First-principles data

HAsO3 (space group Cm, #8) by r²SCAN+rVV10 → E_form -1.19 eV atom⁻¹
SrSnN2 (space group R-3m, #166) by GGA-PBE → crystallographic density Dx 6.56 g/cc, formation energy with respect to competing phases 148 meV atom⁻¹, atomisation energy per atom 4.06 eV atom⁻¹
FeScF6 (space group R-3, #148), gap: HSE06, wavelength: 589, thickness: 500 by r²SCAN+U → calculated Kane energy at the minimum direct band gap 0.00 eV
CuBeS2 (space group P3m1, #156) by r²SCAN+rVV10 → crystallographic density Dx 3.62 g/cc, formation energy with respect to competing phases 33 meV atom⁻¹, atomisation energy per atom 4.27 eV atom⁻¹, DOS at the Fermi level 0.38 per eV per atom
Sr2Cu3O5 (space group Cmmm, #65) by r²SCAN+rVV10 → site magnetic moment (max.) 0.47 μB, μ0M 0.00 T, energy by which FM order is favored over the best competing order -51 meV per magnetic atom
Mn2Rh3As (space group P-3m1, #164), double counting: fixed, kelvin: 600 by PBEsol+DMFT at 600 K with a fixed double counting → share of the density of states projected onto magnetic ions at the poorer gap edge in dynamical mean-field theory (0 if there is no gap or a wide band sets it) 0.0 %, site-averaged persistent magnetic moment μ_Mn in DMFT 3.9 μB
ScCCl (space group C2/m) by r²SCAN+rVV10 → magnetic moment per atom 0.00 μB/atom
CeSnF7 (space group P2_1, #4) by r²SCAN+U → bulk modulus K 36 GPa
Hf2Zr (space group Pmmm, #47) by r²SCAN → magnetic moment per atom 0.00 μB/atom
ScTi4S5 (space group P-6m2, #187) by r²SCAN → calculated Eg 0.00 eV
thortveitite-type Ca2As2O7 (space group C2/m, #12) by r²SCAN → crystallographic density Dx 3.59 g/cc, atomisation energy per atom 4.98 eV atom⁻¹
FeCrVO7 (space group R3) by PBE+U → crystallographic density Dx 2.56 g/cc
Li5Yb2BiSb2 (space group I4mm, #107) by r²SCAN+rVV10 → calculated Eg 0.00 eV
SrHgSiTe4 (space group I222, #23) by r²SCAN → crystallographic density Dx 5.71 g/cc, formation energy with respect to competing phases 32 meV atom⁻¹, atomisation energy per atom 2.94 eV atom⁻¹
Zn(OH)F (space group P3m1, #156), compare: structure by RPBE against the same structure → DFT-RPBE total energy minus that of the lower structure reported for this attempt 9 meV atom⁻¹
Mg7Al2O10 (space group P-1, #2) by r²SCANh → mean atomic volume 9.2 Å3/atom
BaSrVO4 (space group P4/nmm, #129), double counting: following, kelvin: 600 by PBEsol+DMFT at 600 K, paramagnetic → PM-state E_gap (DMFT) 0.0 eV, DFT+DMFT mass enhancement factor 4.4, Sommerfeld coefficient γ per formula unit from DMFT 30.0 mJ/(mol K²), largest long-time local moment (z component, paramagnetic DMFT) 0.9 μB, largest equal-time local moment along one axis in DMFT 1.56 μB
NbSeBr (space group R3m) by r²SCAN → crystallographic density Dx 5.75 g/cc, formation energy with respect to competing phases 3 meV atom⁻¹, atomisation energy per atom 4.53 eV atom⁻¹
CsSnVSe4 (space group P2_1, #4) by GGA-PBE → E_form -0.77 eV atom⁻¹
SrCa(CO3)2 (space group P21/c) by r²SCAN → mean atomic volume 13.3 Å3/atom [measured: SrCa(CO3)2 (Pmc21): volume 12.24 Å³/atom (diffraction)]
Rb2S3 (space group Cmc2_1, #36) by GGA-PBE → magnetic moment per atom 0.00 μB/atom
LiMnFeCl6 (space group Pnn2, #34) by r²SCAN+U → crystallographic density Dx 2.87 g/cc
RbAuTeO6 (space group Imma, #74) by r²SCAN → elastic shear modulus 73 GPa, Young's modulus 180 GPa
MnCrO3(OH) (space group Pm, #6) by r²SCAN+U → site magnetic moment (max.) 2.58 μB, μ0M 0.00 T, energy by which FM order is favored over the best competing order -6 meV per magnetic atom
Sr3Co2O6 (space group Imm2, #44) by r²SCAN linear response, Monte Carlo → AFM transition temperature T_N from linear-response Jij 351 K
K2PtI5 (space group P4/m) by r²SCAN+rVV10 → mean atomic volume 41.2 Å3/atom
KN3 (space group P4/mmm, #123) by r²SCAN → crystallographic density Dx 1.96 g/cc, formation energy with respect to competing phases 25 meV atom⁻¹, atomisation energy per atom 3.97 eV atom⁻¹ [measured: KN3 (body-centred tetragonal, I4/mcm): density 2.04 g/cm³]
K3Na3Lu8O15 (space group P3m1, #156) by r²SCANh → magnetic moment per atom 0.00 μB/atom
BaV6O11 (space group P6_3/mmc, #194) by r²SCAN → site magnetic moment (max.) 1.38 μB, μ0M 0.60 T, modulus of the electron spin polarization P(EF) 100 %, energy by which FM order is favored over the best competing order 21 meV per magnetic atom
PdGeF6 (space group R-3, #148) by r²SCAN+rVV10 → E_form -2.23 eV atom⁻¹
Sr5MnO7 (space group P4/mmm) by r²SCAN → magnetic moment per atom 0.00 μB/atom
BiTeI (space group P42/mmc) by r²SCAN+rVV10 → mean atomic volume 39.1 Å3/atom